First-principles data

[r2SCAN+rVV10] InBr2F in Immm: calculated least direct gap = 3.20 eV
[HSE] Rb3TaCl2F6 in C2/m, no. 12: calculated least direct gap = 4.96 eV, calculated band gap with spin-orbit coupling = 4.85 eV, calculated least direct gap with spin-orbit coupling = 4.85 eV
[HSE] C13H13N3O6 in P-1, no. 2: calculated least direct gap = 3.95 eV, calculated band gap with spin-orbit coupling = 3.88 eV
[HSE] PaMo6S8 in R-3: calculated least direct gap = 1.61 eV
[HSE] SrAl2Te4 in Cccm, no. 66: calculated least direct gap = 2.33 eV, calculated band gap with spin-orbit coupling = 2.01 eV, calculated least direct gap with spin-orbit coupling = 2.25 eV
[HSE] monoclinic Li2Mn(SO4)2: calculated least direct gap = 6.42 eV
[r2SCAN+rVV10] BaSn4Te5 in Immm, no. 71: calculated least direct gap = 0.59 eV, calculated band gap with spin-orbit coupling = 0.41 eV
[GW (G0W0 from r2SCAN)] Na2PtO2 in Immm, no. 71: calculated least direct gap = 3.90 eV, quasiparticle weight at valence top = 0.75, quasiparticle weight at conduction bottom = 0.81, calculated band gap with spin-orbit coupling = 3.60 eV, calculated least direct gap with spin-orbit coupling = 3.79 eV
[HSE] InS in Pnnm, no. 58: calculated least direct gap = 2.54 eV, calculated band gap with spin-orbit coupling = 2.20 eV; vs experiment: smallest direct gap 2.58 eV (orthorhombic, single crystal, 10 K, optical absorption), band gap 2.07 eV (β, orthorhombic, indirect)
[HSE] La3O3S in R-3: calculated least direct gap = 1.05 eV, calculated band gap with spin-orbit coupling = 0.89 eV
[HSE] Sr5SnS6 in C2/m, no. 12: calculated least direct gap = 3.07 eV, calculated band gap with spin-orbit coupling = 2.78 eV, calculated least direct gap with spin-orbit coupling = 3.06 eV
[HSE] La2CdB10O19 in C2, no. 5: calculated least direct gap = 6.66 eV, calculated band gap with spin-orbit coupling = 6.64 eV
[HSE] Rb5TaS4F2 in Amm2, no. 38: calculated least direct gap = 4.03 eV, calculated band gap with spin-orbit coupling = 4.01 eV, calculated least direct gap with spin-orbit coupling = 4.01 eV
[HSE] C16H26Cl4N2O8Pt in P-1: calculated least direct gap = 3.71 eV, calculated band gap with spin-orbit coupling = 3.50 eV, calculated least direct gap with spin-orbit coupling = 3.50 eV
[HSE] AlNSeBr3 in P21/c, no. 14: calculated least direct gap = 2.71 eV, calculated band gap with spin-orbit coupling = 2.59 eV
[HSE] matlockite (PbClF) in P4/nmm, no. 129: calculated least direct gap = 4.57 eV, calculated band gap with spin-orbit coupling = 4.19 eV, calculated least direct gap with spin-orbit coupling = 4.24 eV; vs experiment: band gap 5.2 eV (single crystal, reflection spectroscopy)